## Bi2S3 (#159), +1.6% biaxial strain in the (0001) plane
DFT (PBEsol) results
volume: 25 Å³/atom
expt.: unstrained Bi2S3 (Pnma): volume = 25.36 Å³/atom (diffraction)

## YP5 (P21/m), +2% uniaxial strain along [100]
DFT (PBEsol) results
volume: 20 Å³/atom

## Nb2O5 (#62)
DFT (PBEsol) results
volume: 14 Å³/atom
expt.: Nb2O5 (C2/c): volume = 11.91 Å³/atom (diffraction)

## SrAuTeF (#129)
PET-MAD-S 1.6+D3(BJ) (machine-learned potential) results
volume: 22 Å³/atom

## C10Br8N2 (#14), at 2 GPa
rVV10 results
volume: 18 Å³/atom

## Cu2SnSiP4 (#82)
DFT (PBEsol) results
volume: 19 Å³/atom

## Sc4Ni3In (#166)
HSE06 hybrid DFT results
volume: 17 Å³/atom

## Mg4Ta2Pd3Ir3 (#123)
optPBE-vdW results
volume: 16 Å³/atom

## In2ZnSiO4 (#12)
r2SCAN meta-GGA results
volume: 12 Å³/atom

## C4H10NO5Re (#29), at 1 GPa
r²SCAN+D3(BJ) results
volume: 9 Å³/atom
expt.: C4H10NO5Re (Pca21) at ambient pressure: volume = 9.40 Å³/atom (100 K, diffraction)

## C7H5P (#7)
HSE06+D3 results
volume: 12 Å³/atom

## L12 FePd3 (Pm-3m), spins alternating (001) planes
r2SCAN meta-GGA results
volume: 14 Å³/atom

## CaCoNi3O8 (#166)
HSE06 hybrid DFT results
volume: 11 Å³/atom

## K2UO4 (#139)
DFT (PBEsol) results
volume: 18 Å³/atom
expt.: volume = 17.62 Å³/atom (diffraction)

## TaWAs2 (#44)
HSE06 hybrid DFT results
volume: 17 Å³/atom

## Ti2MnNi2CoAl2 (#115)
PET-OMat-S (machine-learned potential) results
volume: 13 Å³/atom

## Ag6Cu (R-3)
AM05 results
volume: 16 Å³/atom

## Sn3P4 (#215)
DFT (PBEsol) results
volume: 24 Å³/atom

## pyrite-type SiN2, -2.4% uniaxial strain along [001]
PET-OMat-S (machine-learned potential) results
volume: 7 Å³/atom

## FeIr4In3 (#123), +2.4% biaxial strain in the (001) plane
r2SCAN meta-GGA results
volume: 16 Å³/atom

## PdAu6Ga (#139)
r²SCAN+D3(BJ)-ATM results
volume: 17 Å³/atom

## CsBaHgBi (#216)
PET-MAD-S 1.6 (machine-learned potential) results
volume: 42 Å³/atom

## HfNi2Zn (#123)
PET-OMat-S (machine-learned potential) results
volume: 14 Å³/atom

## Mg2Ge2SbPAs2 (#1)
r2SCAN meta-GGA results
volume: 25 Å³/atom

## Mg3Cd2Zn3O8 (#8), at 6 GPa
PET-OMat-S (machine-learned potential) results
volume: 13 Å³/atom

## C6H8N2O3 (#15), at 1.5 GPa
PET-OMAD-S+D3(BJ) (machine-learned potential) results
volume: 8 Å³/atom
expt.: C6H8N2O3 (C2/c) at ambient pressure: volume = 9.15 Å³/atom (120 K, diffraction)

## Ti3C2N (#71), at 9 GPa
PET-OMat-S (machine-learned potential) results
volume: 10 Å³/atom

## InGeP (#186)
DFT (PBEsol) results
volume: 21 Å³/atom

## N (C2/c)
rev-vdW-DF2 results
volume: 21 Å³/atom

## BaZrN2 (R-3m)
r2SCAN meta-GGA results
volume: 16 Å³/atom

## YZnPb2 (P4/nmm)
r2SCAN meta-GGA results
volume: 25 Å³/atom

## NaCu2LaAs2 (P-3m1)
r2SCAN meta-GGA results
volume: 20 Å³/atom